Calculated properties

tetragonal Cd3F2Br4 (space group I4/mmm, No. 139)
functional: HSE06@PBE
calculated energy gap: 2.79 eV

orthorhombic Ca2YInSe5 (space group Cmc21, No. 36)
functional: HSE06@PBE
calculated energy gap: 2.25 eV

monoclinic Ga3AlSb4 (space group Cc, No. 9)
functional: PBE+D3(BJ)
calculated energy gap: 0.24 eV

trigonal AuCuBrI (space group P3m1, No. 156)
functional: DFT (LDA)
remark: doubtful: the gap is so narrow that the bands may be crossed or inverted
calculated energy gap: 0.03 eV

orthorhombic InGaPAs (space group Pmm2, No. 25), +1% isotropic strain within the (100) plane
functional: DFT-PBE
calculated energy gap: 0.00 eV

trigonal Zr2S3Se (space group P3m1, No. 156)
functional: DFT-PBE
calculated energy gap: 0.00 eV

tetragonal Pd4Se (space group P-421c, No. 114), +1% axial strain in the [001] direction
functional: DFT-PBEsol
calculated energy gap: 0.00 eV
experimental value: unstrained Pd4Se (P-421c): band gap = 0 eV (a metal, no gap)

rhombohedral Mo3IrO8 (space group R-3, No. 148), -2.4% biaxial strain parallel to (0001), zero out-of-plane strain
functional: DFT-HSE06
calculated energy gap: 0.00 eV

PtTe2, sheet
functional: HSEsol
calculated energy gap: 1.13 eV

InGaSe2, sheet
functional: DFT-PBEsol
calculated energy gap: 1.66 eV

FeOCl-type ZrNBr
functional: PBE0@PBE
calculated energy gap: 3.76 eV

orthorhombic In6Ga2Te7S (space group Amm2, No. 38), +1% axial strain in the [100] direction
functional: DFT-r2SCAN
calculated energy gap: 0.15 eV

rhombohedral CuBiSbCl (space group R3m, No. 160), pressurized to 1 GPa
functional: PBE+D3(BJ)
calculated energy gap: 0.41 eV

rhombohedral Mo6Cr7 (space group R-3m, No. 166)
functional: DFT (LDA)
calculated energy gap: 0.00 eV

monoclinic Ge4Se3Te (space group Pm, No. 6)
functional: GW (G₀W₀@PBE)
calculated energy gap: 0.88 eV

hexagonal WC (space group P63/mmc, No. 194), pressurized to 10 GPa
functional: DFT-PBEsol
calculated energy gap: 0.00 eV
experimental value: WC (P-6m2) at ambient pressure: band gap = 0 eV (a metal, no gap)

trigonal InGaN2 (space group P3m1, No. 156)
functional: B3PW91
calculated energy gap: 1.49 eV
experimental value: In0.5Ga0.5N (alloy, wurtzite, P63mc): band gap = 1.75 eV (film, 295 K, optical absorption)

trigonal In2Ga3AlSb6 (space group P3m1, No. 156)
functional: PBE0
remark: doubtful: the step to a band edge, which was taken from another method's bands, may not hold here
calculated energy gap: 0.90 eV

NbMoSi4 (space group Cmmm)
functional: DFT-r2SCAN
calculated energy gap: 0.00 eV

cubic perovskite RbMnF3
functional: DFT-PBEsol
calculated energy gap: 2.72 eV

rhombohedral Mg4Zn3O7 (space group R3m, No. 160), +1% biaxial strain parallel to (0001), zero out-of-plane strain
functional: DFT-PBEsol
calculated energy gap: 2.20 eV

monoclinic NiCoB2 (space group P21/m, No. 11), -1.5% axial strain along [100] at fixed cross-section
functional: LDA (VWN)
calculated energy gap: 0.00 eV

rhombohedral LiBiO3 (space group R-3c, No. 167), pressurized to 2 GPa
functional: HSE06+D3(BJ)
calculated energy gap: 1.80 eV
experimental value: LiBiO3 (Pccn) at ambient pressure: optical gap = 1.8 eV (diffuse reflectance)

rhombohedral Ga5AlN6 (space group R3, No. 146), +1% axial strain in the [0001] direction
functional: HSE06@PBE
calculated energy gap: 3.47 eV

monoclinic Al6AsSb5 (space group Cm, No. 8)
functional: DFT-PBEsol
calculated energy gap: 0.81 eV

trigonal Sn3N4 (space group P31c, No. 159)
functional: DFT-PBEsol
calculated energy gap: 0.31 eV
experimental value: Sn3N4 (γ, spinel, Fd-3m): band gap = 1.55 eV

CdAl2Te4 (space group Fd-3m)
functional: HSE06@PBE
calculated energy gap: 1.27 eV

zinc-blende GaN (space group F-43m)
functional: PBEsol+D3
calculated energy gap: 1.80 eV
experimental value: band gap = 3.3 eV (zincblende, 0 K)

trigonal Cd4Hg2SSe5 (space group P3m1, No. 156), -1% axial strain in the [0001] direction
functional: DFT-r2SCAN
calculated energy gap: 0.28 eV

trigonal Mg4SnSiO8 (space group P3m1, No. 156), +1% axial strain in the [0001] direction
functional: HSE06@PBE
calculated energy gap: 4.68 eV

trigonal Ta5W5N12 (space group P321, No. 150), +4.5% shear deformation between [11-20] and [1-100]
functional: DFT-PBE
calculated energy gap: 0.00 eV

monoclinic SnGeSi4N8 (space group Pm, No. 6), +3% isotropic strain within the (001) plane
functional: GLLB-SC
calculated energy gap: 4.11 eV